Simulation summary

PBEsol run on Ta4Ni4In3Ga [P-43m] finished: net magnetization = 0.0 μB/atom
r2SCAN run on Bi2O3 [P-421c] finished: ρ = 8.91 g cm⁻³, formation energy with respect to competing phases = 8 meV atom⁻¹, cohesive energy = 3.89 eV/atom; vs lab value: density = 9.17 g/cm³ (β, metastable phase); Bi2O3 (P21/c): cohesive energy = 3.61 eV per atom (heats of formation)
HSE06 run on Na2SrV4O12 [P4/nbm] finished: net magnetization = 0.0 μB/atom
r2SCAN run on NaFe6Co8Sb2 [P4/mmm] finished: formation energy from the elements = -0.1 eV/atom
r2SCAN run on ScPd2Cd [Fm-3m] finished: volume per atom = 17 Å³/atom
r²SCAN+rVV10 run on Cu6SnWSe8 [F-43m] finished: formation energy from the elements = -0.3 eV/atom
HSE06 run on Y7As3Se6 [C2/m] finished: theoretical energy gap = 0.4 eV
r²SCAN+rVV10 run on Cs2AsSe2 [P21/c] finished: ρ = 4.10 g cm⁻³, formation energy with respect to competing phases = 16 meV atom⁻¹, cohesive energy = 3.03 eV/atom
r²SCAN+rVV10 run on CuHgBeAlTe4 [P2221] finished: cohesive energy = 3.16 eV/atom
r²SCANh run on BaZn7Sc16O32 [P-43m] finished: theoretical energy gap = 4.9 eV
HSE06 run on Cs6Hg3F2 [P4/mbm] finished: theoretical energy gap = 0.0 eV
r²SCAN+rVV10 run on Li2Sr4BiAsTe2 [Pmmn] finished: ρ = 4.91 g cm⁻³, formation energy with respect to competing phases = 22 meV atom⁻¹, cohesive energy = 3.63 eV/atom
r²SCAN+U run on B-phase VO2 finished: theoretical energy gap = 0.0 eV; vs lab value: band gap = 0.6 eV (give or take 0.1, in a phase that strain holds, at an unstated temperature, by infrared spectroscopy and ellipsometry, on a twinned crystal)
r2SCAN run on CuHg(1 0 0) slab [P4/nmm] finished: surface energy γ = 0.6 J/m²
r2SCAN run on La2SnO(2 1 0) slab [Pnma] (remark: on (210), N next to La, H to La and Sn) finished: r2SCAN NH3* dissociation barrier = 0.78 eV, energy of the NH3 dissociation transition state with the r2SCAN functional = -0.15 eV, NH3 dissociated-state energy with the fragments next to each other (r2SCAN meta-GGA) = -1.29 eV
r2SCAN run on NiRhBi4(1 0 1) slab [P2/m], no spin finished: workfunction = 4.2 eV